Computed values

Q: What does GGA-PBEsol give for CaSO4 in F-43m?
A: The atomic volume is 25.4 A^3/atom.
As measured, CaSO4 (Cmcm) has a volume of 12.73 Å³/atom (diffraction).

Task: estimate the r²SCAN result for a cadmium atom occupying a strontium lattice site in calcite-type SrCO₃ (1 of 8 replaced).
Answer: ΔE_sub 4.77 eV

Task: estimate the HSE06@PBE result for the (010) surface plane of cotunnite-type CaH₂ in Pnma (3.6 Å thick film).
Answer: electron affinity (EA) 1.32 eV

Task: estimate the GGA-PBE result for MgSc₃In₃HfO₁₂ in C2.
Answer: E_f -2.55 eV per atom